Au1 Ge2 La2 Zn1 (space group Pmm2) was studied in r²SCAN (remark: the magnetic order is undecided), where its largest atomic moment equals 0.05 μB, its magnetisation equals 0.02 T and its size of the spin polarisation at Fermi level equals 5 %.
Within r²SCAN, Ba1 La1 Si2 (space group Cmcm) is found to have a largest atomic moment of 0.08 μB, a magnetisation of 0.00 T and a size of the spin polarisation at Fermi level of 0.00 %.
Within r²SCAN, Co1 La4 Sn1 (space group C2/m) (remark: the magnetic order is undecided) is found to have a largest atomic moment of 0.06 μB, a magnetisation of 0.02 T and a size of the spin polarisation at Fermi level of 4 %.
Within r²SCAN, orthorhombic Cr2B is found to have a largest atomic moment of 1.15 μB, a magnetisation of 0.00 T, a size of the spin polarisation at Fermi level of 0.00 % and a lead of parallel spins over the best other order of -11 meV per magnetic atom.
Co1 Se3 Y4 (space group P2/c) was studied in r²SCAN, where its largest atomic moment equals 0.91 μB, its magnetisation equals 0.00 T and its lead of parallel spins over the best other order equals -155 meV per magnetic atom.
O1 Sc6 Sn2 (space group P-3m1) was studied in r²SCAN (remark: the magnetic order is undecided), where its largest atomic moment equals 0.36 μB, its magnetisation equals 0.32 T, its size of the spin polarisation at Fermi level equals 1 % and its lead of parallel spins over the best other order equals 4 meV per magnetic atom.
As measured, Fe1.5Co1.5Si (alloy, Fm-3m) has a saturation moment per atom of 1.405 μB (1.8 K, SQUID magnetometry). Within r²SCAN, Co3 Fe3 Si2 (space group R3m) is found to have a largest atomic moment of 2.96 μB, a magnetisation of 1.477 T, a size of the spin polarisation at Fermi level of 100 % and a lead of parallel spins over the best other order of 87 meV per magnetic atom.
Within r²SCAN, As2 Eu1 Ir2 (space group P4/nmm) is found to have a largest atomic moment of 6.72 μB, a magnetisation of 0.00 T, a size of the spin polarisation at Fermi level of 0.00 % and a lead of parallel spins over the best other order of -11 meV per magnetic atom.
ThCo2As2 (space group P4/nmm) was studied in r²SCAN (remark: the magnetic order is undecided), where its largest atomic moment equals 1.02 μB, its magnetisation equals 0.00 T, its size of the spin polarisation at Fermi level equals 0.00 % and its lead of parallel spins over the best other order equals -1 meV per magnetic atom.
Within r²SCAN, Cr1 Ir1 O4 (space group Cmmm) (remark: the magnetic order is undecided) is found to have a largest atomic moment of 2.02 μB, a magnetisation of 0.27 T, a size of the spin polarisation at Fermi level of 12 % and a lead of parallel spins over the best other order of 3 meV per magnetic atom.
Au3 Pd13 (space group Amm2) was studied in r²SCAN, where its largest atomic moment equals 0.35 μB, its magnetisation equals 0.19 T, its size of the spin polarisation at Fermi level equals 62 % and its lead of parallel spins over the best other order equals 7 meV per magnetic atom.
Within r²SCAN, Al1 Fe1 Sc1 (space group Amm2) is found to have a largest atomic moment of 2.53 μB, a magnetisation of 0.41 T, a size of the spin polarisation at Fermi level of 16 % and a lead of parallel spins over the best other order of 4 meV per magnetic atom.